## Nb2WSi6 in C222
PBEsol+DMFT results
long-time d-shell moment in the paramagnet (maximum over sites): 0.035 Bohr magnetons
instantaneous d-shell moment (maximum over sites): 1.708 Bohr magnetons

## Y4HfZrO10 in P-1
HSE06 results
calculated max. energy gap near EF: 6.046 eV
calculated HOMO-LUMO gap: 6.046 eV

## YHfPt6 in P4/mmm, neutral Pt vacancy (next to 8 Pt and 4 Y), 32-atom cell, from the pure elements
r2SCAN results
energy of formation: 1.8 eV

## Cs4Sn3PbBr12 in I4/m
MACE-MPA-0 (machine-learned potential) results
G_VRH: 7.87 GPa
VRH Young's modulus: 20.53 GPa
highest Gamma-point phonon wavenumber of the calculated cell: 162.6 cm-1
CsPbBr3–CsSnBr3 mixing energy (P4/mbm endmembers as reference): 2.334 meV/atom
ν (Hill average): 0.304
longitudinal sound speed in the polycrystalline material: 2.592 km/s

## LiMoOsAl in F-43m, (110) surface plane, film thickness 4.3 Å
MS-PBEl results
electron work function: 3.7 eV

## BaCu2O4 in I4_1/a
DD-r2SCANH results
calculated max. energy gap near EF: 1.756 eV
calculated HOMO-LUMO gap: 1.756 eV

## Ti3CN2 in P21/m, Si substituting for C, 1 in 4
HSE06 results
substitutional energy: 4.9 eV

## Ag2HgSnSe2Te2 in C2
r2SCAN results
cell parameter a: 14.03 angstrom
b: 6.257 angstrom
unit-cell parameter c: 6.246 angstrom

## HfZrS3Se in C2/m, two-dimensional structure, 5L
rVV10 results
electron affinity: 5.4 eV

## HMnCl3, two-dimensional structure
r2SCAN+rVV10 results
electron affinity: 3.6 eV

## Ti2Ru3Ga in P4/mmm
PET-OMat-S (machine-learned potential) results
G_VRH: 97.44 GPa
VRH Young's modulus: 251.7 GPa
elastic stiffness coefficient c11: 357.9 GPa
elastic stiffness coefficient c12: 126.3 GPa
elastic stiffness coefficient c13: 122.3 GPa
elastic stiffness coefficient c33: 352.2 GPa

## In8P3As5 in P3m1, mercury-for-indium substitution (site 3 of 8), 1 of 24 replaced
SevenNet-0 (machine-learned potential) results
substitutional energy: 0.6 eV

## InGaAl2S6 in R3, Sn substituting for Al (site 1 of 2), 1 in 6
HSE06 results
calculated max. energy gap near EF: 1.153 eV
calculated HOMO-LUMO gap: 0.000 eV

## MgRh4ZnGa2 in P4/mmm
HSE06 results
electronic density of states near the Fermi level (within about 0.4 eV): 0.232 states/eV per atom

## MgH2OCl2 in Pnma, (001) surface, 16.9 Å film
PBEsol results
electron affinity: 3.5 eV

## Ta2NbIr in P4_2/mmc, neutral antisite tantalum on the iridium sublattice, cell size N_atoms = 32
r2SCAN+SOC results
electronic density of states near the Fermi level (within about 0.4 eV): 0.583 states/eV per atom

## Hf3Zr2CN4 in I4/mmm, (110) surface plane, film thickness 4.5 Å
HSE12s results
electronic density of states near the Fermi level (within about 0.2 eV): 0.403 states/eV per atom

## Sc2Zr2BiAs in I4mm, neutral Sc vacancy (9-fold site), 30-atom cell
r2SCAN+SOC results
electronic density of states near the Fermi level (within about 0.4 eV): 0.803 states/eV per atom

## In5AlAs6 in P31m, (10-10) surface plane, film thickness 6.4 Å
LDA results
electron affinity: 4.5 eV

## CoPt6Ni5 in Cmmm
PET-OMat-S (machine-learned potential) results
K0: 206 GPa

## nickel digermanide in Fm-3m, (110) surface plane, film thickness 10.0 Å
r2SCAN results
electron work function: 4.7 eV

## CuP4 in P2_1/c
PBEsol results
electronic density of states near the Fermi level (within about 0.2 eV): 0.351 states/eV per atom

## Sr2LaAg6, (10-10) film, about 14 Å thick ({11-20} on the underlying hexagonal axes)
HSE06 results
calculated band gap: 0.0 eV

## ZrAuGa, (110) film, about 13 Å thick, with In for the outermost Ga
PBEsol results
mean NN distance: 2.672 angstrom
thickness between the outermost atoms: 11.33 angstrom
first-neighbor distance from a substitutional site to the film's host atoms: 2.746 angstrom

## Li6NCl3 in P-3m1, (11-20) surface plane, film thickness 5.4 Å
HSE12 results
IP: 4.1 eV

## InAlP2 in I-42d, (110) surface plane, film thickness 4.0 Å
PBEsol results
calculated minimum direct band gap: 2.086 eV
measured: Al0.5In0.5P (alloy, F-43m): smallest direct gap = 2.69 eV (film, 5 K)

## Ti5MoRu4 in P4/mmm, (101) surface plane, film thickness 12.0 Å
r2SCAN results
electronic density of states near the Fermi level (within about 0.2 eV): 0.542 states/eV per atom

## TiV3O6 in R3m, neutral carbon interstitial, relative to the pure elements, supercell of 30 atoms
r2SCAN+D3(BJ) results
remark: doubtful: it includes the strain energy of another functional's geometry
energy of formation: 3.9 eV

## Sr2NiPt3SiGe3 in P-4m2
r2SCAN results
electronic density of states near the Fermi level (within about 0.4 eV): 0.494 states/eV per atom
Sr2NiPt3Si4–Sr2NiPt3Ge4 mixing energy (P-4m2 endmembers as reference): 0.825 meV/atom

## Sr2TiRuO6 in Fm-3m, La substituting for Sr, 1 in 8
HSE06 results
electronic density of states near the Fermi level (within about 0.4 eV): 0.060 states/eV per atom
spin polarization near the Fermi level: -100 %
net magnetic moment of the simulation cell (spin only): 7 Bohr magnetons
maximum spin magnetic moment on a single atom: 1.141 Bohr magnetons

## Ti8In in I4/mmm, (001) surface plane, film thickness 3.9 Å
PBEsol results
electronic density of states near the Fermi level (within about 0.2 eV): 1.137 states/eV per atom

## Ag5Cu4 in Fmm2, (010) surface plane, film thickness 5.9 Å
PBEsol results
electronic density of states near the Fermi level (within about 0.2 eV): 0.357 states/eV per atom